Calculated properties

Cd₂Mn₃SSe₄ [R3m], on the lattice of Cd2Zn3SSe4 / DFT (r2SCAN) / net magnetization: 1.50 Bohr magnetons per atom
CuF₃ [R3̄c], +2.4% biaxial strain in the (10-10) plane / WC (remark: without LO-TO splitting) / highest Γ-point phonon frequency: 533 cm⁻¹
AgCuO₂ [Pmna] / MACE-MPA-0 (machine-learned potential) / atomic volume: 12.9 Å3/atom [measured: AgCuO2 (R-3m): volume = 12.39 Å³/atom (diffraction)]
Cu2GeS3 [Imm2] / CHGNet 0.3.0 (machine-learned potential) (remark: without LO-TO splitting) / highest Γ-point phonon frequency: 284 cm⁻¹
Ca₂MoO₅ [C2], at 3 GPa / PET-OMAD-S (machine-learned potential) / atomic volume: 14.3 Å3/atom
Bi₆Ca₄O₁₃ [Amm2], at 10 GPa / hybrid DFT (HSE06) / a-axis length: 7.050 Å / cell length b: 16.58 Å / cell parameter along the c axis: 5.728 Å / density ρ: 8.049 g/cm³ / mean nearest-neighbour (NN) spacing: 2.114 Å / minimum first-shell coordination distance d_min of O: 2.010 Å [measured: Bi6Ca4O13 (Amm2): a = 7.206 Å (X-ray diffraction, on the paper's own axes)]
Nb3Co4Zn [R-3m] / MACE-MPA-0 (machine-learned potential) / bulk modulus K: 185 GPa
Ba6SSe3Te2 [C2/m] / DFT (PBEsol) / ΔHf: -1.97 eV/atom
CHf₂Mg [R3m] / hybrid DFT (HSE06) (remark: doubtful: it includes the strain energy of another functional's geometry) / ΔHf: -0.54 eV/atom
MnPtNi4 [Cmmm], +1.5% uniaxial strain along [100], other dimensions held / DFT (PBEsol) (remark: without LO-TO splitting) / highest Γ-point phonon frequency: 262 cm⁻¹
Au₂InNi [I4̄m2], on the lattice of Au2AgIn / DFT (PBEsol) / ⟨ρλ⟩ (orientational average): 11.23 10⁻¹⁶ Ω m² / bulk resistivity × MFP, basal plane: 13.61 10⁻¹⁶ Ω m² / bulk resistivity × MFP, c direction: 8.313 10⁻¹⁶ Ω m²
SbScY [P4/nmm] / DFT (r2SCAN) / density ρ: 5.521 g/cm³ / mean nearest-neighbour (NN) spacing: 3.090 Å / a-axis length: 4.340 Å / cell parameter along the c axis: 8.165 Å / mean Sb-site bond distance (CN = 9): 3.109 Å
Cs2P2SO5 [Imm2] / HSE06+BSE / lowest direct exciton binding energy: 2.457 eV / refractive index n at 589 nm with electron-hole interaction: 1.688
CsCdP [P63/mmc] / PET-OMat-S (machine-learned potential) / ΔHf: -0.32 eV/atom
C₃NTi₃V [R3m] / rMS-RPBEl / near-Fermi-level density of states (DOS, window half-width ≈ 0.2 eV): 0.317 states/eV per atom
Be5STe4 [R3m], +2% biaxial strain in the (10-10) plane / HSEsol / calculated Eg (direct): 2.478 eV